[r2SCAN meta-GGA] HgBeS2 [I-42d]: ΔHf = -0.69 eV per atom
[r2SCAN meta-GGA] Co2TaGa [Fm-3m], (110) surface: workfunction = 4.60 eV
[PBEsol+DMFT at 600 K with a fixed double counting, paramagnetic] Ti3Ge [I-4]: DMFT bandgap Eg in the PM phase = 0.0 eV, ratio of the DMFT effective mass to the band mass = 1.23, Sommerfeld constant per formula unit calculated within DMFT = 14.2 mJ/(mol K²), instantaneous local moment from dynamical mean-field theory = 1.673 μB, long-time μ_loc (DMFT) = 0.20 μB
[the RPA on formation and cohesion (on r²SCAN's orbitals)] β-silicon nitride: RPA formation energy = -1.20 eV per atom, E_coh (RPA) = 5.84 eV per atom; vs observed: formation enthalpy -828 kJ/mol (powder, 298.15 K, fluorine combustion calorimetry); Si3N4 (α, P31c): cohesive energy 3993.2 kJ/mol
[r²SCAN+U] Y3Al3V2O12 [Ia-3d]: volume expansion upon Li insertion = 1.7 %, average lithium insertion voltage = -0.81 V, energy above competing phases after full Li insertion = 56 meV/atom, average binding energy Eb of Li inserted into the lattice voids = -0.81 eV
[r²SCAN+rVV10] PtTe2 (platinum ditelluride) [P-3m1]: net magnetic moment μ = 0.00 Bohr magnetons per atom
[r2SCAN meta-GGA] Li9NS3 [Pm-3m]: shear modulus = 43 GPa, Young's modulus E = 100 GPa
[r²SCAN+rVV10] YAs3Te6 [P2_1/m]: computed band gap Eg = 0.24 eV
[r2SCAN meta-GGA] TiRu5Si4 [R-3m]: ΔHf = -0.77 eV per atom
[HSE06 hybrid DFT] MnV2O5 [Cmcm]: ΔHf = -2.50 eV per atom
[r²SCAN+rVV10] Sc4C3(310) surface [I-43d] (remark: may be polar): surface energy σ = 2.17 J/m^2
[r2SCAN meta-GGA] K2NaAlO3 [P-1]: net magnetic moment μ = 0.00 Bohr magnetons per atom
[r2SCAN meta-GGA] YMn2Ge2 [I4/mmm]: ΔHf = -0.59 eV per atom
[r2SCAN meta-GGA] scheelite zirconium germanate: shear modulus = 98 GPa, Young's modulus E = 256 GPa
[r²SCAN+U+rVV10] NaCuZn2F7 [C2/c]: density = 4.49 g/cm3
[r²SCAN+U] PtVO4 [I4_1md]: net magnetic moment μ = 0.00 Bohr magnetons per atom